Calculated properties

Li<sub>3</sub>Ga<sub>2</sub>(0001) slab [R-3m, #166], 13.8 Å slab | PBE | electron work function 4.3 eV
TiSi (titanium monosilicide) [Cmmm, #65], (100) surface plane, 10.8 Å slab | PBEsol | electron work function 3.9 eV
HgO (mercury monoxide) [P3<sub>2</sub>21, #154], neutral O vacancy, 24-atom supercell at -0.75% (0001) epitaxial strain | PBE+D3(BJ) | mean outward displacement of first-shell atoms from the defect site -0.300 angstrom | largest atomic shift in the host crystal 0.335 angstrom
MnP (manganese monophosphide), thin (100)-oriented layer, ≈8 Å thick, P → Te substitution at the outermost P sites | PBE | total magnetic moment per atom 1.1 Bohr magnetons per atom
ZrO2 [Pnma], (010) surface, 5.1 Å film | GLLB-SC | calculated VBM–CBM gap 6.5 eV; vs experiment: bulk ZrO2 (phase not stated): band gap 5.8 eV
ordered PbSe<sub>0.5</sub>Te<sub>0.5</sub>(100) slab [C2/m, #12], 21.7 Å slab | PBEsol | surface energy 0.4 J/m2
orthorhombic tridymite (silicon(IV) oxide) [C222<sub>1</sub>, #20], (110) surface plane, 13.0 Å slab | PBEsol | average nearest-neighbour interatomic distance 1.589 angstrom | slab thickness d between the centres of the outermost atoms 11.52 angstrom | separation of the closest pair of atoms 1.533 angstrom
GaAl<sub>2</sub>P<sub>3</sub>(11-20) slab [P3m1, #156], 5.8 Å slab | PBEsol | surface energy 1.0 J/m2
ThReB<sub>4</sub>(010) slab [Cmmm, #65], 14.3 Å slab | r2SCAN | surface energy 2.4 J/m2
rutile hafnium(IV) oxide [P4<sub>2</sub>/mnm, #136] | PBE (remark: doubtful: it includes the strain energy of another functional's geometry) | formation energy from the elements -3.6 eV/atom; vs experiment: HfO2 (monoclinic, P21/c): formation enthalpy -1144.7 kJ/mol (298 K)
Fe4Ni [I4/mmm], (001) surface, 21.3 Å film | PBEsol (remark: doubtful: it includes the strain energy of another functional's geometry) | surface energy 2.8 J/m2
Nb<sub>2</sub>CTe(100) slab [Imm2, #44], 9.6 Å slab | PBEsol (remark: doubtful: it includes the strain energy of another functional's geometry) | surface energy 0.9 J/m2
CoCu<sub>2</sub>(001) slab [I4/mmm, #139], 22.0 Å slab | PBE | density of states within about 0.2 eV of the Fermi energy 0.829 states/eV per atom | spin polarization near the Fermi level -61.20 % | maximum local spin moment 1.608 Bohr magnetons
Hf<sub>2</sub>Ni<sub>2</sub>Al(100) slab [P4/mbm, #127], 10.5 Å slab | LDA | density of states within about 0.2 eV of the Fermi energy 0.818 states/eV per atom
MnB<sub>2</sub> (manganese diboride) [P6/mmm, #191], Co substitutional on Mn, 1/8 substitution | PBE (remark: doubtful: it includes the strain energy of another functional's geometry) | substitutional energy 1.4 eV
ordered Zr<sub>0.5</sub>Ti<sub>0.5</sub>Si<sub>2</sub> [P2/c, #13] | r2SCAN | calculated VBM–CBM gap 0.0 eV
SrH<sub>2</sub> (strontium dihydride) [Fm-3m, #225], (111) surface plane, 6.8 Å slab | PBE | E<sub>vac</sub> − E<sub>VBM</sub> 4.4 eV
YScN<sub>2</sub>(110) slab [P4/mmm, #123], 9.5 Å slab | PET-MAD-S 1.6 (machine-learned potential) | surface energy 1.1 J/m2
GeSSe [P3m1, #156], ultrathin sheet, N = 3 layers | HSE06+D3(BJ) (remark: doubtful: the step to a band edge, which was taken from another method's bands, may not hold here) | E<sub>vac</sub> − E<sub>VBM</sub> 5.8 eV
B2 FeRh [Pm-3m], (110) surface, 4.3 Å film | PBE | electron work function 4.7 eV
CrSeTe [P3m1, #156] | PBEsol | density of states within about 0.2 eV of the Fermi energy 0.520 states/eV per atom | Fermi velocity averaged over the Fermi surface 4.365 10⁵ m/s | spin polarization near the Fermi level 55.43 % | maximum local spin moment 2.450 Bohr magnetons
Ge2BiSbTe5 [Cm], (010) surface, 12.3 Å film | PBE | surface energy 0.1 J/m2
HgPb2Sn [Cm] | PBEsol | cell parameter a 6.056 angstrom | lattice parameter b 3.410 angstrom | lattice constant c 10.78 angstrom | density ρ 11.08 g/cm3 | average nearest-neighbour interatomic distance 3.193 angstrom | conventional-cell β 98.98 °
beta-gallium sesquioxide, P substitutional on O (site 1 of 3), 1/18 substitution | PBE+D3(BJ) | calculated widest gap in the density of states around E<sub>F</sub> 1.347 eV | calculated energy separation between the highest filled and lowest empty states 0.000 eV; vs experiment: undoped Ga2O3 (beta, monoclinic, C2/m): band gap 4.6 eV (powder, 300 K, diffuse reflectance)